| crystal | space group | case | experiment | functional | remark | result |
|---|---|---|---|---|---|---|
| Bi7Ga2O11 | Aem2 | wavelength: 555, thickness: 200 | - | DFT (r2SCAN) | - | contrast of the reflectance between polarisations at 555 nm 12 points |
| TiNb6V4O14 | C2/c | gap: HSE06, wavelength: 589, thickness: 500 | - | an independent-particle absorption spectrum (r2SCAN+U, shifted to HSE06's gap) | - | calculated height of the onset of absorption above the band gap 0.01 eV; refractive index at 589 nm 3.81; birefringence at 589 nm 1.953 |
| monoclinic Y₂PaCo₂ | C2/c, #15 | - | - | DFT (PBEsol) | - | bulk modulus 91 GPa |
| monoclinic Ca₃V₂O₈ | C2/c, #15 | - | Ca3V2O8 (R3c): band gap 3.55 eV (powder, UV-vis diffuse reflectance) | r2SCAN+U | - | calculated band gap 4.00 eV |
| monoclinic RbBa₃O₂ | P2₁/m, #11 | (001) slab | - | DFT (r2SCAN) | - | work function 2.09 eV |
| monoclinic Na₂CaTi₃W₃FeCo₅As₉ | Cm, #8 | (010) slab, spin polarization neglected | - | DFT (r2SCAN) | - | surface energy 1.66 J/m² |
| Li4Nd3Ge4 | Immm | (011) surface | - | DFT (r2SCAN) | - | work function 2.66 eV |
| HoScHg | Pnma | (013) surface | - | DFT (PBEsol) | - | work function 3.58 eV |
| cubic Rb₄Zn₆Ga₄SnSb₁₂ | I-43m, #217 | - | - | hybrid DFT (HSE06) | - | calculated band gap 1.26 eV |
| V4Mo2O15 | C2/m | - | - | r2SCAN+U | - | density 3.84 g/cm³; states at Fermi level 0.13 per eV per atom |
| cubic LaPt₃Se₄ | Pm-3n, #223 | - | - | DFT (r2SCAN) | - | mean linear thermal expansion at 300 K in the full quasi-harmonic approximation by r2SCAN 7.2 10⁻⁶/K; share of the positive part of the expansion at 300 K that modes with a negative Grüneisen parameter cancel, by r2SCAN 13 %; estimated high-temperature thermal pressure coefficient by r2SCAN 2.28 MPa/K |
| triclinic RhTa₁₃O₃₄ | P1, #1 | - | - | r2SCAN+rVV10 | - | formation energy -3.01 eV per atom |
| rhombohedral Ni₇Fe₂S₈ | R-3m, #166 | - | - | DFT (r2SCAN) | - | density 5.00 g/cm³; cohesive energy 4.33 eV/atom; states at Fermi level 0.295 per eV per atom |
| ZrO(SeO3) | Pnma | - | - | r2SCAN, of the electrons alone, at long wavelengths | - | birefringence 0.109; refractive index 1.944 |
| orthorhombic Pd₂Cu₁₁Zn₇ | Pmmm, #47 | - | - | DFT (r2SCAN) | - | formation energy -0.16 eV per atom |
| Ti2SnO6 | Pbcn | - | - | DFT (r2SCAN) | - | volume 10.7 Å³ per atom |
| hexagonal In₂Se₃ | P6₃mc, #186 | - | In2Se3 (phase not stated): smallest direct gap 1.42 eV (direct) | r2SCAN+rVV10 | - | calculated least direct gap 0.88 eV |
| cubic TiVC₂ | Fd-3m, #227 | - | - | DFT (r2SCAN) | - | bulk modulus 293 GPa |
| trigonal ScAlRhTa₃O₆F₁₂ | P3, #143 | - | - | r2SCAN+rVV10 | - | net magnetic moment 0.00 μB per atom |
| Na3Cu9Hf4Ti2O18 | C2221 | no spin | - | hybrid DFT (HSE06) | - | volume 13.0 Å³ per atom |
| monoclinic Rb₂BaSnTe₄ | P2₁/c, #14 | temperature: 300 | - | Boltzmann equation in r2SCAN+rVV10 | - | mean lattice thermal conductivity at 300 K by the Boltzmann equation in r2SCAN 0.26 W/(m K); lattice thermal conductivity in its worst direction at 300 K by the Boltzmann equation in r2SCAN 0.24 W/(m K); ratio of the best direction's lattice thermal conductivity to the worst's at 300 K by the Boltzmann equation in r2SCAN 1.28; mean width of the phonons, as a share of their frequency, in r2SCAN with dispersion forces at 300 K 5.7 %; share of the lattice thermal conductivity that is tunnelling between modes in r2SCAN with dispersion forces at 300 K 52 % |
| BaSr2As | R-3m | - | - | r2SCAN+rVV10 | - | formation energy -0.76 eV per atom |
| cubic HfPt₂ | Fm-3m, #225 | - | - | DFT (r2SCAN) | - | calculated band gap 0.00 eV |
| monoclinic Ga₈WO₁₂Se₂ | Pm, #6 | - | - | HSE06 with spin-orbit coupling | - | band gap with spin-orbit coupling in HSE06 1.67 eV; spin splitting at the valence edge in HSE06 525 meV; spin splitting at the conduction edge in HSE06 220 meV; valley splitting of the valence edge in HSE06 525 meV; excess of the least direct gap over the band gap with spin-orbit coupling in HSE06 0.04 eV |
| tetragonal Ba₂NbO₄ | I4/mmm, #139 | - | - | DFT (r2SCAN) | - | largest atomic moment 0.26 μB; magnetisation 0.00 T; size of the spin polarisation at Fermi level 0.00 %; lead of parallel spins over the best other order -10 meV per magnetic atom |
| cubic Tl₂Ti₂O₇ | Fd-3m, #227 | - | - | DFT (r2SCAN) | - | shear modulus 41 GPa; Young's modulus 114 GPa |
| alpha-V2O5 | Pmmn | - | smallest direct gap 2.3 eV (powder, diffuse reflectance) | r2SCAN+U | - | calculated least direct gap 2.57 eV |
| rhombohedral TlCuSb₂Te₄ | R3m, #160 | - | - | r2SCANh | - | volume 31.4 Å³ per atom |
| monoclinic CsRbZrTe₃ | P2₁/c, #14 | - | - | Slack's formula on r2SCAN's elastic constants | - | lattice thermal conductivity at 300 K by Slack's formula 0.1 W/(m K) |
| hexagonal RhB | - | (10-13) slab | - | DFT (r2SCAN) | - | work function 4.75 eV |
| cubic Mn₄B₆O₁₃ | I-43m, #217 | temperature: 300, grain: 20 | - | r2SCAN+U | without scattering by spins | lattice thermal conductivity in its best direction at 300 K by the Boltzmann equation in r2SCAN+U 16.71 W/(m K); mean lattice thermal conductivity with one isotope of each element at 300 K by the Boltzmann equation in r2SCAN+U 17.80 W/(m K); lattice thermal conductivity along a at 300 K by the Boltzmann equation in r2SCAN+U 16.71 W/(m K); lattice thermal conductivity along b at 300 K by the Boltzmann equation in r2SCAN+U 16.71 W/(m K); lattice thermal conductivity along c at 300 K by the Boltzmann equation in r2SCAN+U 16.71 W/(m K) |
| Sc4TiTaMo4C10 | P-3m1 | - | - | DFT (r2SCAN) | - | volume 11.0 Å³ per atom |